Benchmark for TlGaSe2 (Cc)

Volume. Calculations give 27.72 Å³/atom with r²SCAN+rVV10. Measurements give 27.91 Å³/atom (diffraction).